When In4AlAs2Sb3 (Imm2) is calculated with LAK, the calculated lowest direct bandgap is 0.477 eV.
When InGeTe3 (R-3) (-1.5% biaxial strain in the (0001) plane) is calculated with PBEsol0, the calculated lowest direct bandgap is 1.823 eV.
We ran evGW0@PBEsol on CO2 phase I (external pressure of 1.5 GPa) and found that its calculated lowest direct bandgap is 11.07 eV.
We ran HSEsol on STe2Zn3 (C222) ((001) in-plane biaxial strain of -2.25%) and found that its calculated lowest direct bandgap is 1.113 eV.
When Cs2PbTe2 (Ibam) ((001) in-plane biaxial strain of -1.2%) is calculated with DFT (PBEsol), the calculated lowest direct bandgap is 1.665 eV.
When 2H-CuO2Y (P6_3/mmc) ((0001) in-plane biaxial strain of -3%) is calculated with hybrid DFT (HSE06), the calculated lowest direct bandgap is 4.130 eV, the median energy of optical excitations is 9.156 eV, the ΔE vs. the undeformed cell is 19.61 meV/atom and the half-trace of the in-plane stress tensor (compression negative) is -6.817 GPa.
We ran hybrid DFT (HSE06) on Ag2Te2O7 (Imma) (+1.5% biaxial strain in the (001) plane) (remark: doubtful) and found that its calculated lowest direct bandgap is 0.534 eV.
We ran HSE06+D3 on Bi2Sb4SeTe8 (P3m1) (sheared by +6.75% between the [1-100] and [11-20] axes) and found that its calculated lowest direct bandgap is 0.348 eV, its ΔE vs. the undeformed cell is 11.76 meV/atom and its σ_shear is 1.743 GPa.
When As2Ba2Cd (Ibam) is calculated with SCAN+rVV10, the calculated lowest direct bandgap is 1.140 eV.
We ran evGW@r2SCAN on AlCs3F6 (I4/m) and found that its calculated lowest direct bandgap is 11.12 eV.
When Hg3MgS4 (R3m) ((0001) in-plane biaxial strain of +2.4%) is calculated with BLYP+D3(BJ), the calculated lowest direct bandgap is 0.155 eV.
When Cd2CsNa2O4Rb (C2) ((001) in-plane biaxial strain of -1.2%) is calculated with DFT (r2SCAN), the calculated lowest direct bandgap is 1.820 eV.
When SiF4 (C2/c) is calculated with DD-RSH-CAM, the calculated lowest direct bandgap is 16.12 eV.
We ran hybrid DFT (HSE06) on Ba2O6PbTi (Fm-3m) (ε_biax = +3% in the (001) plane, all other strains zero) and found that its calculated lowest direct bandgap is 2.406 eV.
When wurtzite SZn (sheared by +2.4% between the [1-100] and [11-20] axes) is calculated with DD-r2SCANH, the calculated lowest direct bandgap is 3.747 eV. When unstrained SZn (P63mc) is measured, the band gap is 3.87 eV.
When Au2CdGeS4 (Pmn21) is calculated with GLLB-SC, the calculated lowest direct bandgap is 2.324 eV.
We ran optB86b-vdW on BaO12Sr3Ti4 (Amm2) (cell parameters taken from BaSr3Zr4O12) and found that its calculated lowest direct bandgap is 1.752 eV. When Ba0.25Sr0.75TiO3 (alloy, Pm-3m) is measured, the band gap is 3.4 eV (film, UV-vis spectrophotometry).
We ran r2SCANh on C4H6N6Se3 (C2/c) and found that its calculated lowest direct bandgap is 2.047 eV.
When WMoSSe3 (Pm) (+0.8% uniaxial strain along [010]) is calculated with PBE0@PBE, the calculated lowest direct bandgap is 2.425 eV.
We ran DD-RSH-CAM on Mg2PbCl6 (P-31m) and found that its calculated lowest direct bandgap is 6.517 eV.
We ran vdW-DF2 on P2Te3 (C2/m) (remark: doubtful: the gap is so narrow that the bands may be crossed or inverted) and found that its calculated lowest direct bandgap is 0.114 eV.
When BiGe2ScTe5 (P3m1) ((0001) in-plane biaxial strain of -1%) is calculated with evGW0@r2SCAN, the calculated lowest direct bandgap is 0.948 eV.
We ran hybrid DFT (HSE06) on NaMnPO5 (P-1) (+1.5% shear strain between [001] and [010]) and found that its calculated lowest direct bandgap is 2.426 eV and its largest local spin magnetic moment μ_spin is 2.748 μB.
We ran M06 on Rb2Sb2Se3Te (P1) and found that its calculated lowest direct bandgap is 2.544 eV.